Computed values

crystal & space group & case & theory & remark & result & measured \\
\hline
R-phase bismuth ferrite & - & - & LDA & - & maximum local spin moment 3.840 μB & ordered moment 3.8 μB (for Fe, approximate) \\
Al$_{2}$SSe$_{2}$ & Cm & - & r2SCAN+D4 & doubtful & electron effective mass m* 0.38 m_e & - \\
CaSn$_{2}$SrZn$_{2}$ & P3m1 & - & r2SCAN & doubtful: it relaxed to a cell whose proportions differ from the given one's by over 8%; without LO-TO splitting & maximum zone-center phonon frequency (no LO-TO splitting) 199 cm-1 & - \\
titanium nitride (TiN) & - & - & r2SCAN-L & - & average volume per atom 9.5 A^3/atom & volume 9.49 Å³/atom (diffraction) \\
Ru$_{2}$Y$_{2}$Zn & Immm & +1.2% [010]/[100] shear strain & HSE06 & - & frequency of the lowest Γ-point optical mode (negative values denote imaginary frequencies) 109.7 cm-1 & - \\
GaInScY & P4mm & - & HSE06 & doubtful: it includes the strain energy of another functional's geometry & E$_{form}$ -0.58 eV per atom & - \\
zirconium monogermanide (ZrGe) & Fm$\bar{3}$m & - & r2SCAN & - & density ρ 6.646 g cm⁻³; mean NN distance 2.736 angstrom; lattice constant a 5.471 angstrom; Ge-site bond length averaged over the 6 nearest neighbours 2.736 angstrom & - \\
In$_{2}$N$_{2}$P$_{3}$Sc$_{3}$ & C2/m & - & optB86b-vdW & - & electronic DOS in a window of about ±0.4 eV centered on the Fermi energy 0.162 states/eV per atom & - \\
Cd$_{2}$S$_{2}$Se$_{3}$TeZn$_{4}$ & C2 & - & PBEsol & doubtful & static relative permittivity 10.8 & - \\
Hg$_{3}$MgTe$_{5}$Zn & R3m & under 4.5 GPa pressure & r2SCAN & without LO-TO splitting & maximum zone-center phonon frequency (no LO-TO splitting) 301 cm-1 & - \\
Ru4Cu3NiP4 & P-43m & - & r2SCAN+rVV10 & - & average volume per atom 13.2 A^3/atom & - \\
1T-silicon ditelluride & P$\bar{3}$m1 & (0001) biaxial strain, ε = -1.2% & r2SCAN+rVV10 & - & E$_{strained}$ − E$_{unstrained}$ 3.379 meV atom⁻¹; average in-plane normal stress (+ tensile, − compressive) -1.712 GPa & - \\
MoPt$_{2}$Si$_{3}$Zr$_{3}$ & Amm2 & - & r2SCAN & - & average volume per atom 16.5 A^3/atom & - \\
Cr$_{3}$MoNb$_{2}$ & R$\bar{3}$m & (0001) biaxial strain, ε = +0.5% & rev-vdW-DF2 & - & electronic DOS in a window of about ±0.2 eV centered on the Fermi energy 1.276 states/eV per atom & - \\
Ga3Al2P4N & R3m & - & MACE-MPA-0 (machine-learned potential) & - & frequency of the lowest Γ-point optical mode (negative values denote imaginary frequencies) 56.24 cm-1 & - \\
MnFe2Pd3 & P4/mmm & - & PET-OMat-S (machine-learned potential) & not the ground state & frequency of the lowest Γ-point optical mode (negative values denote imaginary frequencies) 78.91 cm-1 & - \\